Relaxed structures from a DFT study of Co on As's site in As2Se3 (P21/c)

They can include metastable forms and reference structures, such as a clean host or a free molecule. Learned potentials proposed many of the starting structures, and made any amorphous part.

A periodic cell (23 As, 1 Co and 36 Se atoms, net moment 2 μB), relaxed in DD-RSH-CAM:
60
Lattice="0 9.9959 0 0.1042 0 12.0943 12.9675 0 0.0064" pbc="T T T"
As 3.751 6.742 0.15
As 8.105 6.8 0.147
As 12.354 6.801 0.121
Se 0.041 8.847 1.171
Se 4.397 8.784 1.183
Se 8.709 8.86 1.168
Se 1.933 2.01 1.503
Se 6.237 1.978 1.489
Se 10.632 2.038 1.522
Se 2.185 5.957 1.825
Se 6.587 5.952 1.839
Se 10.841 6.014 1.841
As 5.961 8.03 2.847
As 1.62 8.062 2.821
As 10.28 8.114 2.84
As 0.548 3.011 3.218
As 4.829 3.001 3.188
As 9.211 3.005 3.217
Se 4.256 0.916 4.223
Se 8.547 0.911 4.176
Se 12.943 0.905 4.215
Se 0.256 7.044 4.552
Se 4.591 7.009 4.569
Se 8.932 7.045 4.562
Se 6.403 3.789 4.827
Se 10.72 3.735 4.933
Se 2.14 3.794 4.852
As 7.041 1.746 5.865
As 11.369 1.652 5.918
As 2.751 1.768 5.929
As 1.657 8.201 6.18
As 5.981 8.189 6.183
As 10.32 8.207 6.182
Se 2.272 6.16 7.239
Se 6.664 6.169 7.24
Se 10.949 6.18 7.26
Se 8.462 2.955 7.441
Se 12.711 2.759 7.54
Se 4.177 2.944 7.52
Se 4.461 9.005 7.883
Se 0.149 9.054 7.878
Se 8.768 9.058 7.851
As 3.855 6.913 8.887
As 8.214 6.972 8.905
As 12.499 6.986 8.918
As 2.799 1.936 9.248
As 7.239 1.918 9.223
Co 11.263 2.318 9.521
Se 2.216 4.023 10.279
Se 6.626 3.967 10.288
Se 9.151 1.258 10.62
Se 10.731 4.456 10.553
Se 2.498 7.936 10.613
Se 6.806 7.958 10.617
Se 11.139 8.069 10.61
Se 13.05 1.169 10.791
Se 4.364 1.146 10.892
As 0.663 3.171 11.947
As 5.019 3.172 11.936
As 9.329 3.248 12.015

A periodic cell (23 As, 1 Co and 36 Se atoms, charge -1, net moment 3 μB), relaxed in DD-RSH-CAM:
60
Lattice="0 9.9959 0 0.1042 0 12.0943 12.9675 0 0.0064" pbc="T T T"
As 8.114 6.798 0.145
As 12.359 6.772 0.141
As 3.75 6.732 0.162
Se 0.09 8.809 1.198
Se 4.385 8.784 1.186
Se 8.72 8.867 1.153
Se 2.014 1.998 1.541
Se 6.215 1.972 1.47
Se 10.62 2.003 1.518
Se 2.215 5.923 1.849
Se 6.595 5.965 1.844
Se 10.828 6.012 1.861
As 5.963 8.048 2.844
As 10.284 8.124 2.839
As 1.611 8.017 2.865
As 0.608 3.008 3.21
As 4.785 2.996 3.168
As 9.15 3.003 3.152
Se 8.483 0.915 4.142
Se 4.239 0.916 4.233
Se 12.946 0.927 4.214
Se 0.237 7.008 4.59
Se 4.604 7.021 4.571
Se 8.915 7.077 4.558
Se 10.673 3.741 4.842
Se 2.199 3.815 4.835
Se 6.353 3.807 4.814
As 6.995 1.764 5.839
As 11.369 1.719 5.908
As 2.72 1.79 5.943
As 1.625 8.191 6.205
As 5.976 8.199 6.2
As 10.312 8.225 6.185
Se 6.665 6.17 7.238
Se 10.924 6.181 7.243
Se 2.272 6.151 7.256
Se 12.715 2.889 7.436
Se 8.445 2.956 7.399
Se 4.134 2.936 7.558
Se 0.123 9.043 7.899
Se 4.453 9.008 7.899
Se 8.758 9.066 7.857
As 3.849 6.909 8.901
As 8.215 6.974 8.903
As 12.475 6.958 8.919
As 7.275 1.901 9.204
As 2.699 1.952 9.269
Co 11.461 2.332 9.493
Se 6.639 3.942 10.274
Se 2.182 4.041 10.299
Se 9.256 1.284 10.512
Se 10.856 4.446 10.601
Se 2.488 7.928 10.629
Se 6.811 7.959 10.618
Se 11.154 8.061 10.627
Se 13.029 1.133 10.948
Se 4.314 1.15 10.877
As 5.006 3.165 11.909
As 0.668 3.116 12.004
As 9.385 3.221 11.973

A periodic cell (23 As, 1 Co and 36 Se atoms, charge -3, net moment 1 μB), relaxed in DD-RSH-CAM with forces of up to 0.12 eV/Å left:
60
Lattice="0 9.9959 0 0.1042 0 12.0943 12.9675 0 0.0064" pbc="T T T"
As 8.157 6.828 0.12
As 12.299 6.793 0.093
As 3.736 6.759 0.159
Se 4.414 8.788 1.208
Se 0.055 8.867 1.224
Se 8.702 8.886 1.177
Se 6.162 1.972 1.543
Se 10.678 1.796 1.632
Se 2.019 2.051 1.593
Se 2.197 5.939 1.825
Se 6.623 5.943 1.801
Se 10.778 6.008 1.815
As 6 8.006 2.842
As 10.284 8.11 2.843
As 1.552 8.032 2.857
As 9.211 2.892 3.202
As 4.726 2.98 3.237
As 0.574 2.993 3.254
Se 8.445 0.853 4.242
Se 4.169 0.92 4.321
Se 13 0.912 4.318
Se 0.184 6.995 4.561
Se 4.627 6.997 4.569
Se 8.92 7.063 4.551
Se 6.345 3.788 4.843
Se 10.68 3.654 4.915
Se 2.131 3.853 4.889
As 6.951 1.76 5.908
As 2.642 1.841 6.026
As 11.466 1.679 6.098
As 5.996 8.183 6.197
As 1.513 8.261 6.197
As 10.372 8.252 6.167
Se 10.799 6.171 7.242
Se 2.205 6.197 7.264
Se 6.693 6.172 7.26
Se 8.4 2.927 7.463
Se 4.07 2.978 7.617
Se 12.622 2.959 7.649
Se 12.949 9.152 7.724
Se 8.776 9.099 7.815
Se 4.46 9.012 7.872
As 3.796 6.925 8.874
As 8.262 7.021 8.898
As 12.314 6.758 9.008
As 7.248 1.881 9.285
As 2.582 1.996 9.331
Co 11.344 2.603 9.828
Se 6.652 3.919 10.384
Se 2.201 4.101 10.367
Se 11.188 4.905 10.384
Se 9.277 1.173 10.451
Se 2.466 7.946 10.628
Se 6.828 7.988 10.61
Se 11.157 8.171 10.624
Se 4.241 1.15 10.909
Se 13.047 1.172 10.918
As 9.745 3.017 11.902
As 0.637 3.112 12.011
As 4.962 3.148 11.956

A periodic cell (23 As, 1 Co and 36 Se atoms, charge -3, net moment 3 μB), relaxed in DD-RSH-CAM with forces of up to 0.10 eV/Å left:
60
Lattice="0 9.9959 0 0.1042 0 12.0943 12.9675 0 0.0064" pbc="T T T"
As 9.703 3.127 0.012
As 3.747 6.762 0.146
As 8.14 6.804 0.119
As 12.303 6.791 0.127
Se 0.041 8.848 1.222
Se 4.408 8.783 1.216
Se 8.69 8.865 1.176
Se 6.176 1.95 1.546
Se 1.977 2.04 1.567
Se 10.617 1.743 1.74
Se 2.21 5.929 1.819
Se 6.605 5.932 1.803
Se 10.769 5.973 1.835
As 6.007 8.004 2.848
As 1.556 8.008 2.853
As 10.246 8.077 2.858
As 0.549 3.018 3.238
As 4.753 2.975 3.232
As 9.125 2.792 3.266
Se 0.073 0.919 4.284
Se 4.171 0.923 4.314
Se 8.394 0.763 4.401
Se 0.181 7 4.553
Se 4.628 7.014 4.585
Se 8.883 7.039 4.56
Se 2.147 3.87 4.846
Se 10.632 3.652 4.913
Se 6.332 3.761 4.878
As 6.869 1.73 5.989
As 11.472 1.658 6.008
As 2.634 1.857 6.002
As 6.003 8.199 6.208
As 1.498 8.309 6.175
As 10.34 8.276 6.173
Se 2.193 6.237 7.247
Se 10.733 6.177 7.243
Se 6.705 6.185 7.267
Se 12.737 3.022 7.436
Se 8.365 2.926 7.483
Se 4.088 2.993 7.588
Se 12.889 9.224 7.612
Se 8.773 9.123 7.85
Se 4.462 9.027 7.88
As 3.787 6.931 8.859
As 8.265 7.03 8.915
As 12.263 6.653 9.008
As 7.261 1.911 9.339
As 2.644 2.001 9.312
Co 11.517 2.506 9.54
Se 6.646 3.945 10.415
Se 2.212 4.093 10.362
Se 11.24 4.804 10.363
Se 9.404 1.419 10.477
Se 2.457 7.936 10.625
Se 6.823 8.003 10.622
Se 11.143 8.108 10.625
Se 0.126 1.184 10.901
Se 4.274 1.162 10.909
As 0.633 3.16 12.015
As 4.974 3.156 11.988

A periodic cell (23 As, 1 Co and 36 Se atoms, charge +3, net moment 1 μB), relaxed in DD-RSH-CAM:
60
Lattice="0 9.9959 0 0.1042 0 12.0943 12.9675 0 0.0064" pbc="T T T"
As 9.096 3.48 0.06
As 3.807 6.717 0.147
As 8.068 6.795 0.188
As 12.532 6.542 0.292
Se 0.047 8.715 1.135
Se 1.654 1.88 1.221
Se 4.378 8.797 1.177
Se 8.793 8.814 1.224
Se 6.3 2.017 1.476
Se 10.549 2.142 1.518
Se 10.891 5.847 1.931
Se 2.279 5.913 1.857
Se 6.556 5.978 1.878
As 1.689 8.026 2.804
As 5.975 8.083 2.841
As 10.358 7.996 2.856
As 0.413 2.865 3.125
As 4.923 3 3.214
As 9.312 3.061 3.396
Se 12.926 0.751 4.219
Se 4.381 0.895 4.222
Se 8.683 0.924 4.285
Se 0.331 7.008 4.55
Se 8.962 7.038 4.627
Se 4.611 7.079 4.582
Se 2.082 3.684 4.692
Se 6.475 3.797 4.874
Se 10.969 3.636 5.085
As 11.414 1.453 5.949
As 2.798 1.727 5.856
As 7.111 1.743 5.917
As 1.733 8.183 6.158
As 10.385 8.185 6.222
As 5.975 8.301 6.178
Se 2.423 6.132 7.167
Se 10.966 6.135 7.292
Se 6.622 6.279 7.283
Se 4.19 2.959 7.446
Se 8.413 3.127 7.55
Se 12.656 2.715 7.896
Se 0.221 8.937 7.903
Se 4.447 9.095 7.887
Se 8.841 9.127 7.862
As 12.698 6.784 8.825
As 3.931 6.965 8.857
As 8.199 7.074 8.918
Co 10.358 2.435 9.119
As 2.881 1.93 9.196
As 6.987 2.126 9.297
Se 12.657 1.443 9.982
Se 2.239 4 10.228
Se 6.398 4.183 10.329
Se 10.664 4.47 10.537
Se 11.203 7.524 10.646
Se 2.488 7.858 10.622
Se 6.817 8.033 10.678
Se 4.465 1.153 10.838
Se 8.786 1.454 10.843
As 0.5 3.181 11.667
As 4.939 3.178 12.013

A periodic cell (23 As, 1 Co and 36 Se atoms), relaxed in DD-RSH-CAM:
60
Lattice="0 9.9959 0 0.1042 0 12.0943 12.9675 0 0.0064" pbc="T T T"
As 3.773 6.758 0.145
As 8.127 6.768 0.147
As 12.463 6.781 0.151
Se 0.109 8.854 1.137
Se 4.44 8.801 1.17
Se 8.771 8.822 1.156
Se 1.777 2.018 1.442
Se 6.25 1.987 1.481
Se 10.633 2.084 1.548
Se 6.602 5.947 1.842
Se 2.235 5.988 1.85
Se 10.942 5.968 1.86
As 5.998 8.04 2.838
As 1.657 8.101 2.829
As 10.34 8.075 2.829
As 0.494 3.039 3.224
As 4.847 2.988 3.211
As 9.158 3.056 3.219
Se 4.273 0.905 4.25
Se 8.538 0.931 4.157
Se 12.891 0.96 4.277
Se 4.627 7.024 4.564
Se 0.29 7.064 4.55
Se 8.981 7.054 4.564
Se 2.157 3.797 4.809
Se 6.39 3.786 4.881
Se 10.654 3.777 4.947
As 7.07 1.731 5.887
As 2.719 1.775 5.916
As 11.319 1.728 5.974
As 1.679 8.225 6.186
As 6.014 8.201 6.185
As 10.382 8.216 6.182
Se 2.329 6.171 7.21
Se 6.699 6.175 7.234
Se 11.007 6.176 7.232
Se 8.519 2.928 7.514
Se 4.108 2.916 7.562
Se 12.6 2.852 7.667
Se 0.184 9.034 7.91
Se 4.506 9.012 7.894
Se 8.828 9.055 7.861
As 3.884 6.917 8.884
As 12.57 6.927 8.904
As 8.255 6.964 8.895
As 7.243 1.873 9.268
As 2.691 1.95 9.279
Co 11.065 2.163 9.301
Se 6.615 3.934 10.286
Se 2.114 4.037 10.285
Se 10.822 4.189 10.329
Se 9.223 1.282 10.631
Se 2.515 7.947 10.603
Se 11.177 7.936 10.613
Se 6.858 7.953 10.615
Se 12.62 1.313 10.809
Se 4.291 1.164 10.905
As 0.492 3.242 11.919
As 4.997 3.175 11.944
As 9.39 3.285 12.005

A periodic cell (23 As, 1 Co and 36 Se atoms, net moment 2 μB), relaxed in DD-RSH-CAM with forces of up to 0.15 eV/Å left:
60
Lattice="0 9.9959 0 0.1042 0 12.0943 12.9675 0 0.0064" pbc="T T T"
As 3.778 6.75 0.144
As 8.136 6.791 0.149
As 12.402 6.805 0.121
Se 4.433 8.789 1.182
Se 8.752 8.842 1.181
Se 0.084 8.857 1.151
Se 1.867 2.037 1.453
Se 6.226 2.007 1.485
Se 10.612 2.06 1.536
Se 2.217 5.975 1.825
Se 6.613 5.955 1.842
Se 10.897 6.003 1.846
As 1.65 8.078 2.819
As 10.325 8.098 2.85
As 5.992 8.032 2.851
As 0.527 3.022 3.203
As 4.844 3.007 3.218
As 9.186 3.016 3.236
Se 4.283 0.911 4.233
Se 8.533 0.905 4.178
Se 12.933 0.905 4.18
Se 0.291 7.046 4.548
Se 4.625 7.013 4.576
Se 8.971 7.029 4.565
Se 2.13 3.786 4.84
Se 6.411 3.792 4.867
Se 10.704 3.705 4.961
As 11.366 1.605 5.892
As 7.063 1.742 5.89
As 2.741 1.755 5.911
As 1.688 8.202 6.178
As 6.017 8.191 6.19
As 10.363 8.187 6.186
Se 2.313 6.16 7.23
Se 6.705 6.171 7.247
Se 10.99 6.161 7.267
Se 4.135 2.926 7.532
Se 8.484 2.946 7.505
Se 12.684 2.697 7.555
Se 0.178 9.041 7.877
Se 4.499 9.008 7.889
Se 8.823 9.056 7.858
As 3.887 6.916 8.886
As 8.258 6.972 8.908
As 12.539 6.972 8.923
As 2.749 1.92 9.255
As 7.183 1.936 9.263
Co 11.042 2.296 9.356
Se 2.131 4.013 10.248
Se 6.568 3.998 10.297
Se 10.727 4.433 10.514
Se 2.526 7.945 10.606
Se 6.849 7.959 10.619
Se 11.17 8.058 10.608
Se 12.876 1.211 10.748
Se 9.053 1.275 10.699
Se 4.323 1.167 10.912
As 0.552 3.19 11.905
As 4.972 3.199 11.953
As 9.329 3.29 12.031

A periodic cell (23 As, 1 Co and 36 Se atoms, charge +2, net moment 4 μB), relaxed in DD-RSH-CAM:
60
Lattice="0 9.9959 0 0.1042 0 12.0943 12.9675 0 0.0064" pbc="T T T"
As 3.801 6.81 0.111
As 8.122 6.821 0.128
As 12.404 6.808 0.121
Se 0.082 8.785 1.232
Se 4.427 8.847 1.162
Se 8.801 8.843 1.176
Se 6.299 2.171 1.435
Se 2.057 1.796 1.565
Se 10.547 2.076 1.561
Se 2.289 5.942 1.797
Se 10.909 5.926 1.821
Se 6.586 5.99 1.812
As 1.705 8.018 2.832
As 10.35 8.027 2.834
As 5.99 8.078 2.821
As 0.508 2.865 3.133
As 4.93 3.136 3.205
As 9.13 3.119 3.247
Se 12.89 0.726 4.039
Se 8.412 0.97 4.046
Se 4.44 1.001 4.211
Se 0.329 7.014 4.564
Se 8.98 7.019 4.575
Se 4.627 7.062 4.556
Se 2.037 3.704 4.788
Se 6.465 3.885 4.894
Se 10.767 3.611 4.967
As 11.188 1.35 5.6
As 7.01 1.753 5.828
As 2.803 1.72 5.859
As 1.736 8.237 6.109
As 10.389 8.157 6.179
As 5.994 8.268 6.169
Se 2.336 6.226 7.2
Se 6.685 6.263 7.244
Se 11.046 6.154 7.287
Se 12.537 1.916 7.499
Se 4.109 2.947 7.499
Se 8.451 3.049 7.498
Se 8.87 9.095 7.828
Se 0.302 9.066 7.94
Se 4.472 9.104 7.859
Co 10.5 2.241 8.86
As 3.904 7.004 8.869
As 8.232 7.042 8.912
As 12.533 6.995 8.957
As 2.712 2.026 9.268
As 7.094 2.046 9.267
Se 2.092 4.248 9.974
Se 6.585 4.144 10.252
Se 11.285 4.063 10.461
Se 2.517 8 10.592
Se 6.854 8.047 10.622
Se 11.166 8.071 10.632
Se 8.999 1.322 10.69
Se 4.345 1.341 10.896
As 0.485 3.812 11.693
Se 0.686 1.457 11.866
As 5.01 3.373 11.933
As 9.484 3.324 11.998

A periodic cell (23 As, 1 Co and 36 Se atoms, charge +2), relaxed in DD-RSH-CAM with forces of up to 0.10 eV/Å left:
60
Lattice="0 9.9959 0 0.1042 0 12.0943 12.9675 0 0.0064" pbc="T T T"
As 9.11 3.411 0.039
As 12.455 6.737 0.147
As 3.785 6.769 0.137
As 8.106 6.823 0.149
Se 0.118 8.785 1.146
Se 1.616 2.039 1.233
Se 4.402 8.803 1.206
Se 8.799 8.825 1.215
Se 6.309 2.011 1.519
Se 10.619 2.135 1.526
Se 2.261 5.932 1.826
Se 10.91 5.912 1.835
Se 6.59 5.969 1.836
As 1.674 8.017 2.833
As 5.983 8.044 2.857
As 10.357 8.002 2.858
As 0.4 2.963 3.186
As 5.016 3.021 3.303
As 9.3 3.057 3.35
Se 12.933 0.809 4.213
Se 4.464 0.91 4.303
Se 8.716 0.903 4.268
Se 0.308 6.964 4.541
Se 4.654 6.998 4.592
Se 8.979 6.977 4.582
Se 2.125 3.693 4.734
Se 6.599 3.781 4.954
Se 10.874 3.649 5.105
As 11.34 1.428 5.87
As 2.832 1.722 5.892
As 7.197 1.696 5.964
As 1.731 8.119 6.14
As 10.392 8.139 6.178
As 6.019 8.216 6.194
Se 2.377 6.103 7.219
Se 10.983 6.146 7.324
Se 6.734 6.229 7.281
Se 4.21 2.936 7.509
Se 8.514 3.064 7.711
Se 0.226 8.988 7.827
Se 8.886 9.121 7.837
Se 12.394 2.796 7.928
Se 4.482 9.023 7.885
As 3.904 6.928 8.894
As 12.596 6.946 8.928
As 8.269 7.066 8.938
Co 10.391 2.283 9.176
As 2.89 1.917 9.254
As 7.003 2.036 9.34
Se 12.495 1.499 9.917
Se 2.176 4.009 10.218
Se 10.462 4.291 10.332
Se 6.471 4.103 10.373
Se 2.506 7.938 10.6
Se 11.224 7.984 10.634
Se 6.85 8.05 10.639
Se 8.903 1.381 10.789
Se 4.41 1.17 10.948
As 0.451 3.294 11.706
As 4.964 3.21 12.06

A periodic cell (23 As, 1 Co and 36 Se atoms, charge +2, net moment 2 μB), relaxed in DD-RSH-CAM:
60
Lattice="0 9.9959 0 0.1042 0 12.0943 12.9675 0 0.0064" pbc="T T T"
As 8.955 3.327 0.126
As 3.787 6.708 0.109
As 12.407 6.787 0.107
As 8.261 6.849 0.22
Se 0.121 8.813 1.124
Se 1.565 2.016 1.22
Se 4.468 8.735 1.164
Se 8.827 8.901 1.251
Se 6.249 1.948 1.516
Se 10.56 2.141 1.549
Se 2.219 5.912 1.768
Se 10.862 5.983 1.812
Se 6.724 5.932 1.853
As 1.682 8.006 2.787
As 6.043 8.011 2.838
As 10.392 8.068 2.89
As 0.38 2.971 3.179
As 4.92 2.98 3.258
As 9.292 3.032 3.426
Se 4.348 0.876 4.247
Se 8.707 0.889 4.33
Se 12.913 0.851 4.269
Se 0.317 6.962 4.502
Se 4.704 6.963 4.566
Se 9.014 6.994 4.585
Se 2.104 3.717 4.723
Se 6.493 3.748 4.909
Se 10.873 3.677 5.143
As 2.784 1.734 5.876
As 7.114 1.686 5.949
As 11.419 1.52 6.038
As 1.75 8.11 6.098
As 6.065 8.184 6.177
As 10.414 8.168 6.18
Se 2.353 6.088 7.194
Se 6.786 6.175 7.253
Se 11.019 6.166 7.317
Se 4.216 2.929 7.47
Se 8.411 3.036 7.62
Se 0.277 9.024 7.791
Se 4.513 8.988 7.85
Se 12.636 2.836 7.929
Se 8.902 9.087 7.858
As 3.909 6.893 8.848
As 8.341 6.998 8.883
As 12.607 7.007 8.922
As 2.88 1.919 9.209
As 6.95 2.03 9.33
Co 10.352 2.435 9.31
Se 12.654 1.478 9.948
Se 2.262 4.011 10.226
Se 6.422 4.102 10.359
Se 10.302 4.577 10.603
Se 2.546 7.915 10.572
Se 6.949 7.9 10.646
Se 11.224 8.094 10.594
Se 4.399 1.141 10.904
Se 8.709 1.302 10.902
As 0.457 3.277 11.629
As 4.932 3.163 12.045

A periodic cell (23 As, 1 Co and 36 Se atoms, charge +1, net moment 3 μB), relaxed in DD-RSH-CAM:
60
Lattice="0 9.9959 0 0.1042 0 12.0943 12.9675 0 0.0064" pbc="T T T"
As 12.371 6.823 0.122
As 3.761 6.765 0.162
As 8.107 6.792 0.159
Se 4.413 8.798 1.206
Se 8.72 8.845 1.192
Se 0.027 8.861 1.199
Se 6.21 2.013 1.489
Se 1.994 2.061 1.527
Se 10.609 2.063 1.515
Se 6.582 5.948 1.849
Se 2.182 5.975 1.828
Se 10.871 5.989 1.838
As 1.636 8.082 2.83
As 10.301 8.082 2.845
As 5.972 8.026 2.869
As 4.821 3.037 3.205
As 9.157 3.023 3.193
As 0.543 3.061 3.18
Se 8.524 0.909 4.134
Se 12.918 0.913 4.081
Se 4.206 0.943 4.211
Se 4.589 7.004 4.583
Se 8.953 7.018 4.577
Se 0.275 7.067 4.572
Se 10.683 3.724 4.927
Se 2.072 3.839 4.87
Se 6.4 3.787 4.864
As 11.292 1.559 5.736
As 7.048 1.726 5.868
As 2.682 1.786 5.889
As 1.691 8.219 6.184
As 5.981 8.178 6.2
As 10.341 8.171 6.196
Se 2.274 6.184 7.27
Se 6.642 6.157 7.27
Se 11.002 6.167 7.3
Se 12.695 2.519 7.412
Se 8.489 2.91 7.443
Se 4.085 2.901 7.534
Se 4.472 9.035 7.893
Se 8.794 9.032 7.861
Se 0.162 9.102 7.876
As 3.873 6.949 8.905
As 8.207 6.956 8.921
As 12.52 7.037 8.953
As 7.258 1.887 9.229
As 2.701 2.001 9.326
Co 11.303 2.219 9.51
Se 6.628 3.946 10.267
Se 2.118 4.098 10.298
Se 10.873 4.399 10.505
Se 9.169 1.272 10.643
Se 2.515 7.973 10.63
Se 6.82 7.966 10.631
Se 11.13 8.101 10.632
Se 0.242 1.089 10.752
Se 4.288 1.184 10.919
As 5.01 3.218 11.927
As 0.656 3.125 11.979
As 9.376 3.303 11.973

A periodic cell (24 As and 36 Se atoms), relaxed in HSE06 with forces of up to 0.16 eV/Å left:
60
Lattice="0 9.9959 0 0.1042 0 12.0943 12.9675 0 0.0064" pbc="T T T"
As 12.462 6.729 0.139
As 3.812 6.763 0.134
As 8.129 6.753 0.136
Se 0.131 8.771 1.174
Se 4.451 8.806 1.171
Se 8.795 8.79 1.171
Se 1.903 2.027 1.479
Se 10.544 2.033 1.475
Se 6.221 2.065 1.474
Se 2.298 5.927 1.834
Se 6.599 5.946 1.835
Se 10.929 5.92 1.837
As 1.701 8.02 2.839
As 6.021 8.047 2.833
As 10.346 8.015 2.843
As 0.509 3.023 3.206
As 9.159 3.034 3.199
As 4.838 3.055 3.206
Se 4.25 0.944 4.184
Se 8.551 0.933 4.184
Se 12.889 0.914 4.187
Se 0.326 7.006 4.56
Se 4.647 7.041 4.562
Se 8.96 7.015 4.564
Se 2.06 3.788 4.875
Se 6.4 3.803 4.873
Se 10.722 3.776 4.873
As 2.73 1.739 5.894
As 11.375 1.728 5.893
As 7.052 1.755 5.899
As 1.705 8.198 6.178
As 6.032 8.222 6.184
As 10.361 8.189 6.178
Se 2.377 6.167 7.22
Se 6.685 6.183 7.223
Se 11.001 6.15 7.226
Se 4.108 2.927 7.518
Se 8.447 2.931 7.519
Se 12.763 2.906 7.525
Se 0.186 9.013 7.881
Se 4.508 9.042 7.882
Se 8.852 9.03 7.879
As 3.927 6.944 8.888
As 8.248 6.941 8.888
As 12.57 6.912 8.886
As 2.733 1.922 9.248
As 7.058 1.942 9.248
As 11.384 1.909 9.26
Se 2.144 4.03 10.227
Se 6.47 4.047 10.234
Se 10.8 4.018 10.232
Se 2.53 7.942 10.603
Se 11.187 7.914 10.609
Se 6.866 7.952 10.607
Se 4.303 1.194 10.922
Se 8.61 1.187 10.922
Se 12.943 1.151 10.929
As 0.634 3.197 11.929
As 4.946 3.246 11.941
As 9.282 3.231 11.943

A periodic cell (24 As and 36 Se atoms), relaxed in DD-RSH-CAM:
60
Lattice="0 9.9959 0 0.1042 0 12.0943 12.9675 0 0.0064" pbc="T T T"
As 3.768 6.755 0.149
As 8.091 6.755 0.152
As 12.415 6.757 0.158
Se 0.089 8.8 1.187
Se 4.414 8.794 1.19
Se 8.74 8.793 1.193
Se 1.91 2.033 1.499
Se 6.231 2.023 1.503
Se 10.556 2.021 1.505
Se 2.245 5.942 1.852
Se 6.568 5.938 1.853
Se 10.891 5.939 1.858
As 1.653 8.038 2.851
As 5.979 8.034 2.854
As 10.302 8.036 2.859
As 0.528 3.039 3.22
As 4.848 3.03 3.223
As 9.169 3.021 3.224
Se 4.253 0.937 4.231
Se 8.573 0.929 4.231
Se 12.913 0.944 4.236
Se 0.279 7.036 4.58
Se 4.603 7.034 4.582
Se 8.924 7.032 4.584
Se 2.092 3.812 4.878
Se 6.413 3.798 4.88
Se 10.725 3.801 4.885
As 2.743 1.778 5.931
As 7.059 1.762 5.929
As 11.39 1.768 5.932
As 1.667 8.228 6.193
As 5.992 8.219 6.197
As 10.309 8.223 6.197
Se 2.322 6.192 7.239
Se 6.647 6.182 7.238
Se 10.958 6.186 7.241
Se 4.131 2.969 7.545
Se 8.448 2.95 7.542
Se 12.768 2.964 7.547
Se 0.143 9.042 7.893
Se 4.475 9.043 7.898
Se 8.793 9.047 7.899
As 3.885 6.948 8.904
As 12.518 6.946 8.906
As 8.205 6.951 8.903
As 7.08 1.945 9.271
As 2.754 1.962 9.268
As 11.396 1.955 9.274
Se 6.5 4.039 10.281
Se 10.808 4.049 10.281
Se 2.166 4.055 10.277
Se 6.82 7.948 10.627
Se 11.141 7.948 10.631
Se 2.498 7.951 10.623
Se 4.317 1.192 10.928
Se 8.647 1.174 10.932
Se 12.965 1.193 10.933
As 0.641 3.229 11.973
As 4.969 3.224 11.977
As 9.285 3.212 11.975

A periodic cell (23 As, 1 Co and 36 Se atoms, charge -3, net moment 3 μB), relaxed in HSE06:
60
Lattice="0 9.9959 0 0.1042 0 12.0943 12.9675 0 0.0064" pbc="T T T"
As 3.741 6.76 0.14
As 8.142 6.805 0.118
As 12.298 6.772 0.122
Se 0.04 8.839 1.202
Se 4.406 8.781 1.212
Se 8.692 8.864 1.177
Se 6.184 1.954 1.548
Se 1.969 2.039 1.563
Se 10.634 1.746 1.726
Se 2.202 5.939 1.817
Se 6.601 5.941 1.802
Se 10.769 5.969 1.841
As 1.552 8.021 2.848
As 6.003 8.008 2.851
As 10.253 8.079 2.859
As 0.545 3.014 3.238
As 4.746 2.966 3.235
As 9.151 2.799 3.269
Se 0.065 0.922 4.303
Se 4.166 0.909 4.311
Se 8.399 0.767 4.375
Se 0.179 7.005 4.55
Se 4.621 7.018 4.585
Se 8.885 7.044 4.56
Se 2.143 3.864 4.848
Se 10.648 3.66 4.925
Se 6.339 3.763 4.867
As 6.888 1.732 5.981
As 11.47 1.666 6.041
As 2.635 1.856 6.004
As 6 8.201 6.209
As 1.496 8.314 6.172
As 10.352 8.274 6.179
Se 2.193 6.236 7.237
Se 10.74 6.17 7.239
Se 6.697 6.185 7.267
Se 8.378 2.928 7.477
Se 12.703 3.008 7.518
Se 4.082 2.998 7.593
Se 12.891 9.225 7.615
Se 4.46 9.034 7.881
Se 8.78 9.119 7.854
As 3.782 6.935 8.854
As 8.265 7.024 8.914
As 12.275 6.635 9.001
As 7.288 1.905 9.338
As 2.639 2.009 9.314
Co 11.517 2.54 9.593
Se 9.447 1.415 10.437
Se 6.663 3.937 10.417
Se 2.202 4.101 10.366
Se 11.225 4.788 10.351
Se 2.449 7.935 10.621
Se 6.824 8.001 10.622
Se 11.137 8.077 10.614
Se 4.271 1.168 10.908
Se 13.05 1.209 10.894
As 0.621 3.169 12.015
As 4.982 3.157 11.986
As 9.793 3.11 12.09

A periodic cell (23 As, 1 Co and 36 Se atoms, charge +1, net moment 1 μB), relaxed in DD-RSH-CAM:
60
Lattice="0 9.9959 0 0.1042 0 12.0943 12.9675 0 0.0064" pbc="T T T"
As 3.751 6.769 0.156
As 8.046 6.776 0.17
As 12.521 6.667 0.267
Se 0.04 8.823 1.145
Se 4.392 8.826 1.168
Se 8.75 8.818 1.167
Se 1.888 2.016 1.482
Se 6.244 1.999 1.47
Se 10.613 2.112 1.495
Se 10.916 5.937 1.923
Se 2.229 5.997 1.885
Se 6.53 5.97 1.865
As 1.642 8.121 2.834
As 5.939 8.07 2.849
As 10.312 8.066 2.848
As 0.518 3.017 3.221
As 4.841 3.021 3.172
As 9.184 3.019 3.232
Se 4.264 0.929 4.195
Se 8.54 0.906 4.153
Se 12.911 0.896 4.188
Se 8.951 7.033 4.582
Se 0.289 7.077 4.563
Se 4.558 7.062 4.567
Se 2.126 3.793 4.842
Se 6.408 3.8 4.819
Se 10.706 3.718 4.953
As 7.028 1.744 5.844
As 11.338 1.613 5.893
As 2.772 1.77 5.911
As 1.669 8.242 6.204
As 5.958 8.226 6.187
As 10.364 8.172 6.202
Se 2.322 6.178 7.207
Se 6.618 6.188 7.221
Se 11.007 6.122 7.254
Se 8.444 2.956 7.431
Se 12.706 2.717 7.524
Se 4.194 2.959 7.502
Se 0.144 9.014 7.942
Se 4.459 9.037 7.908
Se 8.808 9.032 7.864
As 12.665 6.842 8.841
As 3.862 6.936 8.9
As 8.166 6.961 8.89
As 2.813 1.947 9.226
As 7.199 1.957 9.218
Co 11.234 2.354 9.483
Se 2.215 4.028 10.264
Se 6.585 4.005 10.274
Se 10.564 4.519 10.451
Se 9.15 1.37 10.614
Se 11.156 7.612 10.631
Se 2.467 7.939 10.617
Se 6.803 7.972 10.626
Se 13.011 1.2 10.741
Se 4.364 1.161 10.881
As 0.652 3.178 11.919
As 4.997 3.19 11.934
As 9.255 3.331 12.064
